First-principles data

Compound  Space group  System  Functional  Remark  Calculated Eg [eV]  experiment
YScO4  Cm  -  GGA-PBEsol  -  3.51  -
W6Os7  R-3m  -  GGA-PBEsol  -  0.00  -
NbSn2S5Se  P3m1  -  r2SCAN-L  -  0.00  -
SO2  Cc  -  r2SCAN+D3(BJ)  -  2.84  -
SbSe2  C2/m  (001)-plane biaxial strain: +1%  HSE06+D3  -  1.33  -
Bi2SSe2  C2/m  at a pressure of 0.5 GPa  mTASK  -  1.85  -
LaHfNO2  Pmma  -  HSE06 hybrid DFT  -  2.28  LaHfNO2 (Pnma): band gap 3.35 eV
CaSnTe2  P4/mmm  -  TASK  doubtful  0.67  -